Computed values

formula; symmetry; method; cell volume per atom [Å3/atom]; experiment
GaPSeS3; P1; r²SCAN; 23.9; -
Ba4Cu2Sc2O9; Fmmm; r²SCAN; 16.0; -
ordered Sr0.75Ca0.25S; P4/mmm; r²SCAN+rVV10; 26.2; -
Sr2Mg17; P63/mmc; r²SCAN; 25.8; volume 26.19 Å³/atom (diffraction)
Ti3Sn7O20; Cmmm; r²SCAN; 11.6; -
KYSiS4; P21; r²SCAN; 24.8; -
NiIrF6; R-3; r²SCAN+U; 12.1; -
Sr3Sn2O7; I4/mmm; r²SCAN; 14.2; Sr3Sn2O7 (Cmcm): volume 14.12 Å³/atom (diffraction)
SrHBr; P4/nmm; r²SCAN; 21.8; volume 21.99 Å³/atom (diffraction)
Zn3In2Te6; R3; r²SCAN+rVV10; 31.5; -
SnV2WO8; Cmmm; r²SCAN+U; 11.1; -
La3CrN5; I4/mcm; r²SCAN; 14.8; -
La2GeRuO8; C2; r²SCAN; 13.4; -
SmBS3; Pna21; r²SCAN; 19.9; volume 19.53 Å³/atom (298 K, diffraction)
SrZnGe2O6; C2/c; r²SCAN; 14.4; -
CaHfO3; R-3c; r²SCAN; 12.9; -
Sr2Ag(PO4)2; C2/m; r²SCAN; 14.8; -
YO(OH); P21/m; r²SCAN; 11.0; -
Ta4CN; C2/m; r²SCAN; 13.6; -
rhombohedral La2NiMnO6; R-3; r²SCAN+U; 11.6; -
InMo6S8; R-3; r²SCAN; 18.6; -
TlGaSe2; I4/mcm; r²SCAN+rVV10; 25.8; volume 26.01 Å³/atom (diffraction)
NdBi2O4Br; P4/mmm; r²SCAN; 18.2; volume 17.78 Å³/atom (diffraction)
Sr2MoO4; Pbca; r²SCAN+U; 14.5; -